First-principles data

Compound  Space group  Theory  Mean atomic volume [A^3/atom]  experimental value
Ba-Zn-In compound BaZnIn  C2/m, monoclinic  r2SCAN+rVV10  28.5  -
Sr-Cu-Sn compound SrCu4Sn2  I4/mcm, tetragonal  r²SCAN  18.5  -
potassium vanadium oxide (K3V3O8)  P-3m1, trigonal  r2SCAN+rVV10  14.2  -
Ti4Ge3Si  P21/m  GGA-PBEsol  15.3  -
Sr2CuO2Se  P4/mmm, tetragonal  r²SCAN  17.7  -
V-Mn-Ga compound V2Mn3Ga  Cmmm, orthorhombic  r²SCAN  13.8  -
Ce-Ga compound CeGa2  P6/mmm, hexagonal  r²SCAN  22.6  -
SrMg4Pd  Pmma  r²SCAN  25.0  -
Nb-V compound Nb5V2  I4/mmm, tetragonal  GGA-PBEsol  16.2  -
magnesium rhodium boride (Mg5Rh14B10)  Fmmm, orthorhombic  r²SCAN  12.6  -
Ti(NO3)4  P21/c  r2SCAN+rVV10  12.2  volume = 13.18 Å³/atom (diffraction)
Ca6N3HCl2  P-3m1  r2SCAN+rVV10  17.7  -